Calculated properties

tetragonal VPdSi in P4/nmm, no. 129 / MACE-MPA-0 (machine-learned potential) / volume 14.2 Å³/atom
trigonal Ti₂AgAl in P3m1, no. 156 / DFT-r2SCAN / mean Fermi velocity 2.867 10⁵ m/s / Drude plasma energy (mean over directions) 2.653 eV / Drude plasma energy (in the basal plane) 3.191 eV / Drude plasma energy (along c) 0.869 eV / resistivity times mean free path, ρλ (mean over directions) 24.15 10⁻¹⁶ Ω m² / resistivity times mean free path, ρλ (in the basal plane) 16.94 10⁻¹⁶ Ω m²
L10 CuPd / PET-OMAD-S (machine-learned potential) / bulk modulus 168 GPa
zinc blende AlP / DFT-PBE / Poisson's ratio (Hill average) 0.261 / longitudinal speed of sound in a polycrystal 7.951 km/s / transverse speed of sound in a polycrystal 4.525 km/s / elastic Debye temperature 544.0 K; vs experiment: Debye temperature 687 K (300 K)
trigonal AlB₂N₂P in P3m1, no. 156 / DFT (LDA) / energy of formation -0.80 eV/atom
trigonal GaAlAs₂ in P3m1, no. 156, +3.6% uniaxial strain along [0001] / revTPSS / energy relative to the unstrained cell 12.00 meV/atom / uniaxial stress, positive in tension 4.559 GPa
cubic CsO4Cl in F-43m / GW (G0W0 from PBE) / calculated band gap 8.66 eV
CrB-type CaSi, at 2 GPa / DFT-r2SCAN / volume 22.9 Å³/atom; vs experiment: CaSi (Cmcm) at ambient pressure: volume 24.22 Å³/atom (diffraction)